Computed values

crystal; space group; system; functional; remark; result; measured
Ti3HfC4; Pmmm, No. 47; -; LDA; doubtful: it includes the strain energy of another functional's geometry; heat of formation -0.1 eV/atom; -
Pb2SiS4; P21/m; -; HSE06; doubtful: two programs disagree under PBEsol; directional harmonic mean hole mass ⟨1/m_h*⟩⁻¹ 0.635 m₀; -
HfO2; Fm-3m, No. 225; on the lattice of NpO2; r2SCAN; -; "arithmetic mean of the Voigt and Reuss shear moduli 48.73 GPa; E_Hill 124.9 GPa; stiffness matrix element C11 343.8 GPa; stiffness matrix element C12 -28.71 GPa; stiffness matrix element C44 10.41 GPa"; "unstrained HfO2 (P21/c): shear modulus 109.2 GPa (powder, sonic resonance at room temperature); unstrained HfO2 (phase not stated): Young's modulus 220 GPa"
Cu5Ir3; P4mm, No. 99; -; rev-vdW-DF2; -; DOS within ~0.2 eV of E_F 0.977 states/eV per atom; -
α-SnSe; Pnma; +2.25% shear strain between [010] and [001]; rev-vdW-DF2; -; calculated lowest direct band-gap energy E_dir 0.689 eV; unstrained SnSe (Pnma): smallest direct gap 1.3 eV
Na2Se5; C2/m; -; HSE06; -; electron band mass 0.28 m₀; -
AgCoFeV; Pmmm, No. 47; -; r2SCAN; doubtful: it relaxed to a cell whose proportions differ from the given one's by over 8%; magnetic moment per atom 0.4 μ_B/atom; -
Cu6Ni6Ag2Co; Fmm2, No. 42; -; PBEsol; -; magnetic moment per atom 0.3 μ_B/atom; -
C3H5AuClN; P21/m, No. 11; at 1 GPa; r2SCANh; -; calculated lowest direct band-gap energy E_dir 4.431 eV; -
GaZnSr6; Cmmm, No. 65; -; PBEsol; -; calculated energy band gap 0.0 eV; -
InAgAuCo; I-4m2, No. 119; at 6 GPa; SCAN; -; magnetic moment per atom 0.0 μ_B/atom; -
Mo3C2; Cmcm, No. 63; on the lattice of Fe3C2; r2SCAN; -; Θ_D (elastic) 809.2 K; -
Sc4ZrFe5; P4/mmm; at 4 GPa; r2SCAN; doubtful: the run may have ended in a false, metastable or unconverged electronic or spin state; "DOS within ~0.2 eV of E_F 0.755 states/eV per atom; spin polarization ratio near the Fermi energy -45.08 %; largest atomic spin magnetic moment 2.373 μB"; -
Hg4PbMg2Te7; R3m, No. 160; -; r2SCAN; doubtful: the gap is so narrow that the bands may be inverted; directional harmonic mean hole mass ⟨1/m_h*⟩⁻¹ 0.121 m₀; -
PbCsIBr2; Cmc21, No. 36; -; PBEsol; doubtful; directional harmonic mean hole mass ⟨1/m_h*⟩⁻¹ 0.716 m₀; -
orthorhombic BaSi2; Pnma, No. 62; +1.5% biaxial strain in the (010) plane; PBEsol; -; volume 29 Å3/atom; unstrained BaSi2 (Pnma): volume 29.03 Å³/atom (diffraction)
Ra2Sr2SiGe; P-4m2; -; HSE06; -; electron band mass 0.16 m₀; -
Pb2SnTi3O9; P4/mmm; at 4 GPa; r2SCAN; -; calculated lowest direct band-gap energy E_dir 1.578 eV; -
Zr2N2Te; P-3m1, No. 164; +0.75% uniaxial strain along [11-20]; r2SCAN; -; mean strain normal to the load axis -0.232 %; -
Ga2In4Se5S; P3m1, No. 156; -2.4% uniaxial strain along [1-100]; HSE06+D3; doubtful: the cell may not be fully relaxed; "directional harmonic mean hole mass ⟨1/m_h*⟩⁻¹ 0.335 m₀; strain energy 4.340 meV atom⁻¹; uniaxial stress σ (positive in tension) -1.916 GPa"; -
ZrMgSe2; P63/mmc, No. 194; -; r2SCAN; -; volume 20 Å3/atom; -
AlCuMg2S4; I-42m, No. 121; -; HSE06; -; volume 21 Å3/atom; -
GaY2Sc2Sb5; R-3m, No. 166; -; r2SCAN; -; volume 27 Å3/atom; -
SnTeSe; Pmn21, No. 31; -; PET-OMat-S (machine-learned potential); doubtful: it relaxed to a cell whose proportions differ from the given one's by over 8%; heat of formation -0.2 eV/atom; -
InB3NP3; Pm, No. 6; on the lattice of GaB3NP3; HSE06; -; DOS within ~0.2 eV of E_F 0.092 states/eV per atom; -
GeSn3TeSe3; Amm2, No. 38; -; PBEsol; -; calculated energy band gap 0.0 eV; -
Au4CoRu4; I4/mmm, No. 139; -; PET-OMat-S (machine-learned potential); -; volume 15 Å3/atom; -
NiMoV2; P4/mmm, No. 123; at 6 GPa; rSCAN; -; "DOS within ~0.2 eV of E_F 1.207 states/eV per atom; average Fermi velocity 2.501 10⁵ m/s"; -
Sn2Cu5Ni; Pmm2, No. 25; -; LDA; -; calculated energy band gap 0.0 eV; -
C3H12BN; R3m; at 3 GPa; rVV10; -; volume 7 Å3/atom; -
Cd3LaZr2; P4/mmm; -; BEEF-vdW; -; DOS within ~0.2 eV of E_F 1.086 states/eV per atom; -
CoFe6Si7; P4/mmm, No. 123; -; HSE06; -; magnetic moment per atom 0.1 μ_B/atom; -